{"compound": "Mn2Co8Al5In", "space_group": "#10", "method": "DFT-PBEsol", "mean atomic volume [Å^3/atom]": 11.7}
{"compound": "Ca3Mg7Zn4", "space_group": "#12", "method": "PBEsol+D3(BJ)", "electronic density of states near the Fermi level (within about 0.4 eV) [states/eV per atom]": 0.560}
{"compound": "LaAu2Ge2", "space_group": "#139", "method": "DFT-PBEsol", "electronic density of states near the Fermi level (within about 0.4 eV) [states/eV per atom]": 0.289}
{"compound": "Hf3TiSe6Te2", "space_group": "#10", "system": "I_Se center (next to 3 Hf), 1 in 24", "method": "rev-vdW-DF2", "electronic density of states near the Fermi level (within about 0.4 eV) [states/eV per atom]": 0.361}
{"compound": "Ti4Ag3", "space_group": "#139", "system": "Hf_Ti center (site 1 of 2), 1 in 20", "method": "vdW-DF-cx", "remark": "doubtful: it includes the strain energy of another functional's geometry", "substitutional energy [eV]": 0.06}
{"compound": "In3Al4AsSb6", "space_group": "#160", "system": "neutral Cu_i center, 42-atom cell, from the pure elements", "method": "vdW-DF3-opt2", "remark": "doubtful: it includes the strain energy of another functional's geometry", "defect formation energy [eV]": 1.44}
{"compound": "Mg6Si2N", "space_group": "Fm-3m", "system": "(111) surface, 19.5 Å film", "method": "DFT (LDA)", "vacuum work function [eV]": 4.08}
{"compound": "MnPtF6", "space_group": "#148", "method": "DFT-PBEsol", "remark": "not the ground state", "highest spin magnetic moment among all atomic sites [μ_B]": 4.010}
{"compound": "Ca6O5F", "space_group": "#12", "method": "DFT-HSE06", "electronic density of states near the Fermi level (within about 0.4 eV) [states/eV per atom]": 0.181}
{"compound": "indium monoantimonide-IV", "space_group": "#63", "observed": "InSb (F-43m): volume 33.98 Å³/atom (diffraction)", "method": "PET-OMAD-S (machine-learned potential)", "mean atomic volume [Å^3/atom]": 27.2}
{"compound": "enargite (Cu3AsS4)", "system": "Ga_Cu center (site 1 of 2), 1 in 12", "method": "DFT-r2SCAN", "substitutional energy [eV]": -0.06}
{"compound": "Cs2SnZn2Te4(010) surface", "space_group": "#12", "system": "4.5 Å film", "method": "DFT-r2SCAN", "ionization energy [eV]": 4.37}
{"compound": "Hf3ZrS6Se2", "space_group": "Pm", "system": "neutral S interstitial, 24-atom cell", "method": "r²SCAN+D3(BJ)", "greatest distance moved by any host atom [Å]": 1.008}
{"compound": "Sc4RuPd3", "space_group": "#123", "method": "DFT-r2SCAN", "electronic density of states near the Fermi level (within about 0.2 eV) [states/eV per atom]": 0.514}
{"compound": "HfZrSn", "space_group": "#62", "method": "optB88-vdW", "remark": "doubtful: it includes the strain energy of another functional's geometry", "ΔHf [eV per atom]": -0.32}
{"compound": "FeCo5Ga2", "space_group": "#139", "method": "DFT-r2SCAN", "cell length a [Å]": 4.041, "c-axis lattice parameter [Å]": 11.35}
{"compound": "BaGe3Se4", "space_group": "#6", "method": "DFT-r2SCAN", "theoretical largest gap near EF [eV]": 0.791, "theoretical gap between the highest occupied and lowest unoccupied levels [eV]": 0.791}
{"compound": "SrRhZnIn", "space_group": "R3m", "system": "neutral Rh-on-In antisite, 32-atom cell, from the pure elements", "method": "DFT-HSE06", "remark": "doubtful: it includes the strain energy of another functional's geometry", "defect formation energy [eV]": 0.56}
{"compound": "ordered In0.6Ga0.4P(100) surface", "space_group": "#5", "system": "4.5 Å film", "method": "DFT-r2SCAN", "ionization energy [eV]": 4.50}
{"compound": "NaSr4B3N6", "space_group": "Im-3m", "system": "neutral B interstitial, 28-atom cell", "method": "DFT-HSE06", "remark": "doubtful", "theoretical largest gap near EF [eV]": 1.416}
{"compound": "HfPtNiIn", "space_group": "#216", "method": "PBEsol+DMFT", "largest local d moment surviving at long times in the paramagnet [μ_B]": 0.116, "maximum instantaneous local moment of a d shell [μ_B]": 0.990, "mass enhancement m*/m": 1.232}
{"compound": "Sc3TiN4", "space_group": "#65", "system": "neutral Vac_Sc center (site 1 of 2), 32-atom cell", "method": "DFT-HSE06", "electronic density of states near the Fermi level (within about 0.4 eV) [states/eV per atom]": 0.092}
{"compound": "RuCuAl4", "space_group": "P4/mmm", "system": "neutral Cu vacancy, 24-atom cell, from the pure elements", "method": "DFT-r2SCAN", "defect formation energy [eV]": 1.06}
{"compound": "Ba3GeO5", "space_group": "#215", "system": "Cs_Ba center, 1 in 12", "method": "DFT-PBEsol", "remark": "doubtful: the moment doesn't fit the electron count, so bands are partly filled on this k-mesh", "net spin magnetisation per cell [μ_B]": 0.602, "highest spin magnetic moment among all atomic sites [μ_B]": 0.367}